Calculated properties

Li₄Mn₃Fe₃Nb₂O₁₆ [No. 1] by DFT (r2SCAN) -> mean atomic volume 10.4 Å3/atom
Cu₈Ga₇IrO₁₆ [No. 1] by DFT (r2SCAN) -> mean atomic volume 11.9 Å3/atom
Ta2C [R-3m] by DFT (r2SCAN) -> mean atomic volume 13.9 Å3/atom [experiment: Ta2C (P-3m1): volume 13.77 Å³/atom (293 K, diffraction)]
PtPbSb [No. 10] by DFT (r2SCAN) -> mean atomic volume 25.1 Å3/atom
MoIn₃₁Sn₁₆S₁₆ [No. 3] by r²SCAN+rVV10 -> mean atomic volume 30.2 Å3/atom
LaPdSb [No. 186] by DFT (r2SCAN) -> mean atomic volume 25.5 Å3/atom
SrY2O4 [Pnma] by DFT (r2SCAN) -> mean atomic volume 14.6 Å3/atom [experiment: volume 14.58 Å³/atom (diffraction)]
PbMgO₃ [No. 161] by DFT (r2SCAN) -> mean atomic volume 12.1 Å3/atom
La₃BeAlS₇ [No. 173] by DFT (r2SCAN) -> mean atomic volume 23.2 Å3/atom
Cu₃TaSe₂S₂ [No. 35] by hybrid DFT (HSE06) -> mean atomic volume 22.7 Å3/atom
Y₄SiN₃ [No. 194] by DFT (r2SCAN) -> mean atomic volume 16.8 Å3/atom
AgCuInAlTe₄ [No. 82] by HSE06+D3 -> mean atomic volume 29.1 Å3/atom
K₂(H₃PO₄)(SeO₄) [No. 7] by hybrid DFT (HSE06) -> mean atomic volume 13.9 Å3/atom
Gd₂Fe₁₇C₃ [No. 166] by DFT (r2SCAN) -> mean atomic volume 12.6 Å3/atom
AlZr₄Se₈ [No. 216] by DFT (r2SCAN) -> mean atomic volume 24.5 Å3/atom
AgCuZnSnTe₄ [No. 82] by r²SCAN+rVV10 -> mean atomic volume 29.9 Å3/atom
Li₂FePd₃ [No. 123] by DFT (r2SCAN) -> mean atomic volume 13.3 Å3/atom
La₃PtI₃ [No. 214] by r²SCAN+rVV10 -> mean atomic volume 35.9 Å3/atom
Sr₂Pb(AsO₄)₂ [No. 166] by DFT (PBEsol) -> mean atomic volume 13.9 Å3/atom
ScB₃O₆ [No. 5] by hybrid DFT (HSE06) -> mean atomic volume 11.6 Å3/atom
rock salt LaTe by DFT (r2SCAN) -> mean atomic volume 34.2 Å3/atom [experiment: volume 33.22 Å³/atom (diffraction)]
hexagonal CsMnF₃ [No. 194] by r²SCAN+U -> mean atomic volume 17.0 Å3/atom
Sc4SbTe3 [I4/mmm] by DFT (r2SCAN) -> mean atomic volume 25.5 Å3/atom
CaFe₂O₄ [No. 62] by r²SCAN+U+rVV10 -> mean atomic volume 10.6 Å3/atom
Li₂SmAu₃ [No. 123] by DFT (r2SCAN) -> mean atomic volume 18.6 Å3/atom
melilite-type Ho₂Be₂SiO₇ by DFT (r2SCAN) -> mean atomic volume 10.3 Å3/atom [experiment: volume 10.52 Å³/atom (diffraction)]
AgPtSbS₂ [No. 36] by DFT (r2SCAN) -> mean atomic volume 21.1 Å3/atom
InCl₃ [No. 63] by DFT (r2SCAN) -> mean atomic volume 29.7 Å3/atom
Nd₅Pt₂Bi [No. 140] by DFT (r2SCAN) -> mean atomic volume 28.7 Å3/atom
Zr₃₂C₃₁H [No. 221], no spin by DFT (r2SCAN) -> mean atomic volume 13.1 Å3/atom
Cu19Sn16 [P1] by r²SCAN+rVV10 -> mean atomic volume 17.5 Å3/atom
TaMo3 [Fm-3m] by DFT (r2SCAN) -> mean atomic volume 16.1 Å3/atom